Task: estimate the MACE-MPA-0 (machine-learned potential) result for Hf3Sn3N8 in R-3m.
Answer: incompressibility 161 GPa

Q: What does PET-OMat-S (machine-learned potential) give for Ru3NiRh2Al6 in Cmmm?
A: The incompressibility is 184 GPa.

Q: What does DFT-PBE give for NbAs in I41md?
A: The incompressibility is 163 GPa.
Measurements on it find a bulk modulus of 180 GPa (tetragonal, high-pressure XRD).

Task: estimate the revPBE+D3(BJ) result for CdHgSeTe in P3m1.
Answer: incompressibility 45 GPa

Q: What does RPBE give for face-centered cubic Ti?
A: The incompressibility is 104 GPa.
As measured, Ti (P63/mmc) has a bulk modulus of 107.7 GPa (293 K).

Q: What does PET-MAD-S 1.6 (machine-learned potential) give for Ga4N3F3 in C2?
A: The incompressibility is 149 GPa.

Task: estimate the MACE-MPA-0 (machine-learned potential) result for InGaAlAs3 in Cm.
Answer: incompressibility 62 GPa

Task: estimate the DFT-PBE result for 3C-SiC in F-43m.
Answer: incompressibility 212 GPa
Experimentally, SiC (F-43m) has a bulk modulus of 225 GPa (cubic).

Q: What does PET-OMat-S (machine-learned potential) give for HfTiNbN3 in I4mm?
A: The incompressibility is 259 GPa.

Task: estimate the GFN1-xTB (tight binding) result for Al3P2As in Imm2.
Answer: incompressibility 69 GPa

Q: What does PBE+SOC give for rock salt BaS?
A: The incompressibility is 43 GPa.
When it is measured, the bulk modulus is 55.6 GPa.

Q: What does DFT-PBE give for Mg2PBr in P3m1?
A: The incompressibility is 47 GPa.

Q: What does DFT-PBEsol give for wurtzite GaP (at the lattice parameters of AlP)?
A: The incompressibility is 79 GPa.
Measurements on unstrained GaP (F-43m) find a bulk modulus of 88 GPa (293 K).

Task: estimate the DFT-r2SCAN result for Al2AsSb in P-4m2.
Answer: incompressibility 64 GPa

Q: What does PET-OMat-S (machine-learned potential) give for Li2TaAsO6 in R-3?
A: The incompressibility is 161 GPa.

Q: What does MACE-MPA-0 (machine-learned potential) give for TiNb4VN6 in P3m1?
A: The incompressibility is 286 GPa.